Calculated properties

Measurements on undoped GeO2 (rutile, P42/mnm) find a band gap of 4.68 eV. Within HSE06@PBE, an Ag_Ge center in tetragonal germanium dioxide [No. 141] (1 out of 10) (remark: doubtful) is found to have a calculated largest spacing between adjacent energy levels near the Fermi level of 1.556 eV.
A 2D sheet of GeSb2SeTe3 was studied in DFT (PBEsol) (remark: doubtful), where its VBM depth below vacuum equals 5.0 eV.
In experiments on HfO2 (phase not stated), the electron affinity is 2.7 eV. the (001) monoclinic hafnium oxide surface [No. 14] (slab thickness = 7.8 Å) was studied in DFT (PBE) (remark: doubtful: the cells may differ in a second way, such as a distortion that only some of them made, so their differences needn't come from the stated change), where its electron affinity equals 2.9 eV.
Experiment gives CuYO2 (R-3m) a = 3.533, c = 17.136 Å (delafossite). delafossite CuYO2 [No. 166] was studied in DFT (PBEsol), where its length of lattice vector a equals 3.511 Å, its cell parameter along the c axis equals 16.93 Å, its ρ equals 5.082 g/cc, its average nearest-neighbor distance equals 1.922 Å and its average distance from Y to its 6 nearest neighbors equals 2.268 Å.
Within optB88-vdW, a sheet of 1T-PtSe2 [P-3m1] (2 layers) is found to have an electron affinity of 4.8 eV.
Within DFT (PBE), a (100) slab of Al2GaAs3 (~10 Å slab cut parallel to {110} of the cubic parent structure, with P occupying the outermost As sites) is found to have an electron affinity of 4.5 eV.
Within r2SCAN meta-GGA, the (11-20) surface of LiNbO2 [P63/mmc] (4.3 Å film) (remark: doubtful: it includes the strain energy of another functional's geometry) is found to have a surface energy σ of 2.4 J/m^2.
A Ba_K center in hexagonal CaKCO3F [No. 187] (1 out of 4) was studied in DFT (PBE), where its substitutional energy equals 0.8 eV.
The (11-20) surface of BaMg2P2 [P-3m1] (6.6 Å film) was studied in PBE0@PBE, where its calculated lowest direct bandgap equals 2.491 eV.
the (11-20) rhombohedral CoRh surface [No. 166] (slab thickness = 5.3 Å) was studied in AM05, where its net magnetic moment μ equals 1.4 μB per atom.
The (0001) surface of B6P [R-3m] (7.9 Å film) was studied in DFT (PBE), where its surface energy σ equals 2.8 J/m^2.
Experiment gives GaP (F-43m) a volume of 20.24 Å³/atom (diffraction). wurtzite GaP [P63mc] was studied in DFT (PBEsol), where its V/N equals 21 Å3/atom.